Simulation summary

HSE06@PBE run on ilmenite ZnSnO3, (0001) surface plane, slab thickness = 14.0 Å finished: VBM depth below vacuum = 8.17 eV
HSE run on LiFe2P2 (space group Fmmm, no. 69) finished: computed energy gap = 0.00 eV
r²SCAN run on Mg4Au3Ga (space group P4/mmm, no. 123), (110) surface plane, slab thickness = 11.6 Å finished: electron work function = 4.06 eV
r²SCAN+SOC run on Ta6AlGe (space group Pm-3, no. 200), neutral antisite Al on the Ge sublattice (Al_Ge), supercell size: 32 atoms finished: DOS within ~0.4 eV of EF = 1.047 states/eV per atom
vdW-DF run on Mo3P (space group I-42m, no. 121), Se-for-P substitution (Se_P), dopant: Se, 25% finished: DOS within ~0.4 eV of EF = 0.754 states/eV per atom
GGA-PBEsol run on Sr2CoZnO2Se2 (space group Cm), neutral Se vacancy (next to 3 Co), 32-atom cell (remark: doubtful) finished: net spin magnetic moment per cell = 0.257 Bohr magnetons, maximum spin magnetic moment on a single atom = 1.535 Bohr magnetons
r²SCAN run on SnZnCrSe4 (space group Imma, no. 74), Ga-for-Sn substitution (Ga_Sn), 1 of 4 replaced finished: substitution energy E_sub = -0.79 eV
GGA-PBEsol run on Pt3AgGa2 (space group P4/mmm, no. 123) finished: DOS within ~0.2 eV of EF = 0.339 states/eV per atom, GH = 43.40 GPa, VRH Young's modulus = 121.0 GPa, elastic modulus C11 = 291.6 GPa, elastic modulus C12 = 116.1 GPa, elastic modulus C13 = 167.0 GPa
GGA-PBEsol run on RuNi4Al5 (space group C2/m, no. 12), (110) surface plane, slab thickness = 7.7 Å finished: DOS within ~0.2 eV of EF = 0.504 states/eV per atom
Stillinger-Weber (force field) run on ZnCd3STe3 (space group R3m, no. 160) finished: GH = 22.87 GPa, VRH Young's modulus = 59.47 GPa, highest Γ-point phonon frequency of the simulation cell = 382.2 cm-1, mixing enthalpy with respect to P-43m Cd4STe3 and P-43m Zn4STe3 = 9.205 meV per atom, Poisson's ratio (Voigt–Reuss–Hill average) = 0.300, isotropic aggregate VP = 3.766 km/s
rVV10 run on Be2Cl3I (space group Cm), neutral I-on-Cl antisite (site 2 of 3), 36-atom cell, from the pure elements finished: defect formation enthalpy ΔHf = 1.23 eV
HSE12s run on K3GaH6 (space group Fm-3m, no. 225) finished: computed energy gap = 2.74 eV
HSE run on VW8Mo4 (space group R-3m, no. 166) finished: computed energy gap = 0.00 eV
GGA-PBEsol run on Hf2TiSe2Te4, As-for-Te substitution (As_Te) (next to 3 Hf) in a sheet, 1 of 12 replaced finished: DOS within ~0.4 eV of EF = 0.301 states/eV per atom
PBEsol+DMFT run on MgH6Cu3O6Cl2 (space group P-3m1, no. 164), neutral antisite Mg on the Cu sublattice (Mg_Cu), supercell size: 36 atoms finished: largest long-lived d-shell local moment in the paramagnetic state = 0.891 Bohr magnetons, max. instantaneous d moment = 0.952 Bohr magnetons
GGA-PBEsol run on HfCuSn (space group I4/mmm, no. 139), Sb-for-Sn substitution (Sb_Sn), 1 of 10 replaced finished: substitution energy E_sub = -0.28 eV
HSE run on B20 RuGe, Mn-for-Ru substitution (Mn_Ru), 1 of 16 replaced finished: computed largest energy gap near the Fermi level = 0.422 eV, computed energy gap between occupied and unoccupied states = 0.422 eV, net spin magnetic moment per cell = 5 Bohr magnetons, maximum spin magnetic moment on a single atom = 4.105 Bohr magnetons [experiment: undoped RuGe (B20 cubic, P213): band gap = 0.15 eV (ceramic, electrical resistivity)]
DFT-LDA run on Sn2Si5CGe6 (space group P1, no. 1), neutral Sn vacancy defect (Vac_Sn), 42-atom supercell, referenced to the pure elements (remark: doubtful: it includes the strain energy of another functional's geometry) finished: defect formation enthalpy ΔHf = 3.05 eV
r²SCAN run on Y3Au2Ag (space group P4/mmm), neutral Au vacancy, 24-atom cell finished: mean outward NN displacement Δr around the defect = -0.017 angstrom, maximum host-atom displacement = 0.125 angstrom
LDA (VWN) run on Co4Ni (space group Immm, no. 71) finished: DOS within ~0.2 eV of EF = 1.115 states/eV per atom, spin polarization near the Fermi level = -70.42 %, maximum spin magnetic moment on a single atom = 1.630 Bohr magnetons
r²SCAN run on RhAl6Ge2 (space group P-62m), (10-10) surface, 17.5 Å film finished: DOS within ~0.2 eV of EF = 0.222 states/eV per atom
r²SCAN run on Rh2PdZn3 (space group P4/mmm, no. 123), (110) surface plane, slab thickness = 8.4 Å finished: ⟨dNN⟩ = 2.563 angstrom, film thickness measured between the outermost atomic centers = 6.488 angstrom, shortest interatomic distance d_min = 2.534 angstrom
PET-OMat-S (machine-learned potential) run on Nb3S4 (space group P63/m, no. 176), Cu-for-Nb substitution (Cu_Nb), 1 of 12 replaced finished: substitution energy E_sub = 2.44 eV
SevenNet-l3i5 (machine-learned potential) run on Co3GaAlIn2 (space group C2/m, no. 12) finished: volume per atom = 15.3 Å^3/atom